- CoF3 (cobaltic fluoride) (C2/m): r2SCAN+U maximum local moment m_max 3.11 μ_B, magnetization 0.00 T, energetic preference for ferromagnetism over the lowest-lying alternative ordering -154 meV per magnetic atom; vs experimental value: CoF3 (R-3c): ordered moment 4.4 μB (for Co, 4.2 K)
- Eu2AlH6Cl (P-3m1): r2SCAN meta-GGA (remark: the magnetic order is undecided) maximum local moment m_max 6.73 μ_B, magnetization 1.14 T, energetic preference for ferromagnetism over the lowest-lying alternative ordering 1 meV per magnetic atom
- CdMnCrO4 (P4122): r2SCAN+U maximum local moment m_max 3.38 μ_B, magnetization 0.00 T, energetic preference for ferromagnetism over the lowest-lying alternative ordering -13 meV per magnetic atom
- Gd3RhPt2Sn3 (P-62m): DFT (PBE) maximum local moment m_max 6.96 μ_B, magnetization 0.00 T, spin polarization ratio at the Fermi energy (absolute value) 0.0 %, energetic preference for ferromagnetism over the lowest-lying alternative ordering -2 meV per magnetic atom
- La5RhTe4 (R-3m): r2SCAN meta-GGA maximum local moment m_max 0.26 μ_B, magnetization 0.00 T, spin polarization ratio at the Fermi energy (absolute value) 0.0 %, energetic preference for ferromagnetism over the lowest-lying alternative ordering 0.0 meV per magnetic atom
- Eu2H2ICl (P4/nmm): r2SCAN meta-GGA maximum local moment m_max 6.72 μ_B, magnetization 1.23 T, spin polarization ratio at the Fermi energy (absolute value) 100 %, energetic preference for ferromagnetism over the lowest-lying alternative ordering 2 meV per magnetic atom
- Li2CoCl4 (Cmmm): r2SCAN meta-GGA maximum local moment m_max 2.61 μ_B, magnetization 0.00 T, energetic preference for ferromagnetism over the lowest-lying alternative ordering -2 meV per magnetic atom; vs experimental value: ordered moment 2.19 μB (for Co, in a crystal that orders only below 7 K, at 3.5 K, by neutron diffraction, on a powder), saturation moment per atom 0.34 μB (powder, in a saturating field, 2.5 K, SQUID magnetisation at 70 kOe)
- ferberite (ferrous tungstate) (P2/c): r2SCAN+U maximum local moment m_max 3.45 μ_B, magnetization 0.00 T, energetic preference for ferromagnetism over the lowest-lying alternative ordering -5.4 meV per magnetic atom; vs experimental value: ordered moment 4.75 μB (for Fe, at 30 K, by neutron diffraction, on a powder)